Q: What does r2SCAN give for Sr₃Ag₂Zn₂P₄ in P3̄m1?
A: The near-Fermi-level density of states (DOS, window half-width ≈ 0.4 eV) is 0.063 states/eV per atom.

Task: estimate the r²SCAN+SOC result for Sc substituting for Ca in CaCu2O3 in Pmmn (1 in 8) (remark: doubtful: it includes the strain energy of another functional's geometry).
Answer: substitution energy E_sub -1.90 eV

Q: What does HISS give for the CoPd₄Al₅(110) surface in P4/mmm (4.2 Å thin film) (remark: doubtful: it includes the strain energy of another functional's geometry)?
A: The surface energy γ is 1.45 J/m2.

Task: estimate the HSE06 result for a neutral vacant iodine site (VI) in TiI₂O₇ in Cmc2₁ (40 atoms/cell).
Answer: calculated maximum bandgap in the neighbourhood of the Fermi energy 2.826 eV, calculated E_gap (HOMO-LUMO) 2.826 eV, total spin moment m_s of the cell 1 μ_B and largest single-site spin moment (m_max) 0.347 μ_B

Q: What does BEEF-vdW give for PbSnO3 in R3c?
A: The volume is 14.3 Å³ per atom.
In experiments on PbSnO3 (Fd-3m), the volume is 15.39 Å³/atom (diffraction).

Q: What does MS1 give for MnRhCoGe in F4̄3m?
A: The near-Fermi-level density of states (DOS, window half-width ≈ 0.4 eV) is 0.311 states/eV per atom, the near-E_F spin polarization is 76.12 % and the largest single-site spin moment (m_max) is 3.489 μ_B.

Q: What does LDA give for TiCu₂F₈ in P3̄m1?
A: The net spin moment is 0.03 μ_B/atom.

Q: What does r2SCAN give for the V₃Ir(110) surface in Fm3̄m (8.4 Å thin film)?
A: The surface energy γ is 2.97 J/m2.